Task: estimate the PET-OMat-S+D3(BJ) (machine-learned potential) result for rhombohedral MoSeTe [No. 160].
Answer: atomic volume 21.7 Å³/atom

Q: What does PBE give for tetragonal BaCrSb2 [No. 139]?
A: The atomic volume is 30.4 Å³/atom.

Task: estimate the PBE result for MgCdSn2O6 [R3] (+2% biaxial strain in the (0001) plane).
Answer: energy relative to the unstrained structure 9.231 meV atom⁻¹ and mean in-plane normal stress in the tension-positive convention 5.976 GPa

Q: What does SCAN give for a nanosheet of HfSSe (+1.6% uniaxial strain along the shortest lattice vector, other dimensions fixed)?
A: The VBM depth below vacuum is 6.12 eV.

Task: estimate the PBEsol result for orthorhombic ordered Ge0.25Si0.75O2 [No. 65] (+1.6% isotropic strain within the (001) plane).
Answer: atomic volume 8.4 Å³/atom

Q: What does PBE give for Tl-1201 (Sr2CuTlO5) [No. 123]?
A: The atomic volume is 14.2 Å³/atom.

Q: What does Stillinger-Weber (force field) give for Zn2SeTe [P-4m2] (-1% uniaxial strain along [110])?
A: The min. optical phonon freq. at Γ (imag. as negative) is 107.6 cm⁻¹.

Task: estimate the MACE-MPA-0 (machine-learned potential) result for AlNiCu [I4mm].
Answer: formation energy from the elements -0.36 eV atom⁻¹

Task: estimate the PBE+rVV10L result for hcp germanium [No. 194] (remark: doubtful).
Answer: average Fermi velocity 13.19 10⁵ m/s

Experimentally, unstrained WSe2 (P63/mmc) has a volume of 20.26 Å³/atom (diffraction).
Q: What does MACE-MPA-0+D3(BJ) (machine-learned potential) give for 2H-tungsten(IV) selenide (+3% isotropic strain within the (0001) plane)?
A: The atomic volume is 21.6 Å³/atom.

Q: What does r2SCAN give for tetragonal HfNbCr2Mo4 [No. 123] (remark: doubtful: the average over energy may be far from the value at the Fermi level itself, and can even change the other way)?
A: The density of states within about 0.2 eV of the Fermi energy is 0.683 states/eV per atom.

Q: What does MACE-MPA-0 (machine-learned potential) give for gamma-titanium monoaluminide ([100] axis strained by +2%, remaining dimensions unchanged) (remark: without LO-TO splitting)?
A: The maximum zone-center phonon frequency (no LO-TO splitting) is 264 cm⁻¹.

Task: estimate the PBEsol result for a nanosheet of ordered In0.5Ga0.5Se (both in-plane lattice constants changed by +4.8%).
Answer: ⟨dNN⟩ 2.596 Å, geometric thickness (center to center of the outermost atoms) 4.911 Å, shortest bond length from Ga to its first coordination sphere 2.559 Å and distance from Ga to its farthest first-shell neighbor 2.615 Å

Task: estimate the PBE result for monoclinic Cr7MoN8 [No. 8] (remark: doubtful).
Answer: density of states within about 0.4 eV of the Fermi energy 0.625 states/eV per atom

Task: estimate the r2SCAN result for orthorhombic Y3Sc3FeSb2 [No. 38] (+2% [010] uniaxial strain).
Answer: atomic volume 24.7 Å³/atom

Task: estimate the PBE result for orthorhombic BaTiInSi2 [No. 65].
Answer: density of states within about 0.2 eV of the Fermi energy 0.508 states/eV per atom

Task: estimate the HSE03 result for monoclinic Hf3VO8 [No. 12].
Answer: maximum site-projected spin moment 0.827 μ_B

Q: What does MACE-MPA-0 (machine-learned potential) give for tetragonal InPS4 [No. 82] (+2% [100] uniaxial strain)?
A: The energy relative to the unstrained structure is 0.666 meV atom⁻¹ and the uniaxial tensile stress (negative in compression) is 0.409 GPa.

Task: estimate the PBEsol result for Pd2RuNiGe2 [P-6m2] (at 2.5 GPa).
Answer: theoretical band gap Eg 0.00 eV

Q: What does SevenNet-l3i5 (machine-learned potential) give for rhombohedral In4P2AsN [No. 160]?
A: The G_VRH is 27.53 GPa, the E_VRH is 71.75 GPa, the C11 is 95.97 GPa, the C12 is 42.82 GPa, the C13 is 37.43 GPa and the C33 is 120.9 GPa.

Experimentally, ZnS (phase not stated) has a band gap of 3.66 eV (direct, bulk).
Task: estimate the HSE06@PBE result for hexagonal zinc(II) sulfide (ZnS) [No. 181].
Answer: theoretical band gap Eg 2.52 eV

In the lab, BP (F-43m) shows a smallest direct gap of 4.25 eV (film, photo- and electroreflectance).
Task: estimate the LDA result for zinc-blende boron monophosphide.
Answer: theoretical smallest direct gap 3.423 eV

Q: What does MACE-MPA-0 (machine-learned potential) give for rhombohedral silver indium oxide (AgInO2) [No. 160]?
A: The formation energy from the elements is -1.08 eV atom⁻¹.

Q: What does HSE06+SOC give for Ca2AsH [P4/mmm] (remark: doubtful: the step to a band edge, which was taken from another method's bands, may not hold here)?
A: The theoretical band gap Eg is 0.17 eV.